Calculated properties

Q: What does DFT (LDA) give for Sn2SSe [P21/c]?
A: The energy difference ΔE with respect to the Pmn21 ordered configuration is 1.934 meV atom⁻¹.

Q: What does LAK give for MnWSb2 [P-3m1] (at 6 GPa)?
A: The magnetic moment per atom is 0.73 μ_B/atom.

Task: estimate the CHGNet 0.3.0 (machine-learned potential) result for wurtzite zinc monoselenide [P63mc].
Answer: elastic stiffness constant C44 15.84 GPa, Voigt-Reuss-Hill Poisson ratio ν_VRH 0.333, longitudinal acoustic velocity (polycrystalline average) 3.706 km s⁻¹, S-wave velocity of the polycrystalline material 1.856 km s⁻¹ and elastic Debye temperature θD 215.8 K
As measured, ZnSe (F-43m) has a longitudinal speed of sound of 4.37 km/s, a transverse speed of sound of 2.46 km/s and a Debye temperature of 271 K (calorimetric, low-temperature heat capacity). As measured, ZnSe (sphalerite, F-43m) has a Poisson's ratio of 0.28 (CVD material).

Task: estimate the MACE-MPA-0 (machine-learned potential) result for trigonal MnTaP2 [P-3m1].
Answer: bulk modulus K 157 GPa